First-principles data

| Compound | Space group | System | Method | Remark | Result | measured |
|---|---|---|---|---|---|---|
| cassiterite (tin(IV) oxide) | - | F(i) | r2SCAN meta-GGA | with the framework broken | interstitial fluorine binding energy -1.24 eV | - |
| ScAsS | Pnma | - | r²SCAN+rVV10 | - | modulus of rigidity (G) 64 GPa; Young's modulus E 159 GPa | - |
| Sr2Ga2O5 | Pbca | (010) surface | r²SCAN+rVV10 | - | surface formation energy 1.4 J m-2 | - |
| BaPd2GeAs | I4/mmm | - | r2SCAN meta-GGA | - | bulk modulus 82 GPa | - |
| Re3K2S6 | C2/c | - | HSE06 hybrid DFT | - | computed electronic band gap 2.2 eV | - |
| Hf2NbIn | Cmcm | (110) surface | r2SCAN meta-GGA | on (110), with the saddle 0.74 eV below the gas | dissociative adsorption barrier of gas-phase H2O (r2SCAN) 0.00 eV | - |
| GaAg6Mg2 | P42/mnm | - | DFT-LDA | - | computed electronic band gap 0.0 eV | - |
| ZrTi15N16 | Im-3m | - | r2SCAN meta-GGA | - | net spin moment 0.0 μB per atom | - |
| Cu2Ni | P-3m1 | - | r²SCAN+rVV10 | the magnetic order is undecided | net spin moment 0.0 μB per atom | - |
| scheelite-type lutetium vanadate | I41/a | - | HSE06 hybrid DFT | - | computed smallest direct band-gap energy Eg,dir 4.19 eV | LuVO4 (I41/amd): band gap 3.8 eV (single crystal) |
| BiSb3S6 (10-1) surface | P21/m | - | r²SCAN+rVV10 | - | surface formation energy 0.3 J m-2 | - |
| rhombohedral barium metatitanate | - | - | r2SCAN meta-GGA | - | bulk modulus 115 GPa | bulk modulus 124 GPa (rhombohedral perovskite, 175 K, high-pressure neutron powder diffraction) |
| Pd2Ca3 | R-3 | - | DFT (PBEsol) | - | ρ 4.43 g/cm³; decomposition energy ΔEd (compound minus competing phases) -14 meV/atom; electronic DOS g(EF) 0.39 per eV per atom | - |
| niobium tetratelluride | P4/mcc | - | r²SCAN+rVV10 | - | bulk modulus 42 GPa | - |
| rubidium barium orthophosphate | Pnma | - | r²SCAN+rVV10 | - | ΔHf -2.9 eV atom⁻¹ | - |
| Ta2CuTe4 | P21/m | - | r²SCAN+rVV10 | - | E_surf for the lowest-energy termination of the most easily formed face 0.47 J m-2; work function of the most stable termination of the lowest-energy surface 4.92 eV | - |